Formula  Symmetry  Case  Theory  Remark  ω<sub>max</sub>(Γ) [cm^-1]  experimental value
BaCd2P2  P-3m1  -2.4% biaxial strain in the (0001) plane  PBE  without LO-TO splitting  249  unstrained BaCd2P2 (P-3m1): highest zone-centre phonon 262 cm⁻¹ (powder, Raman)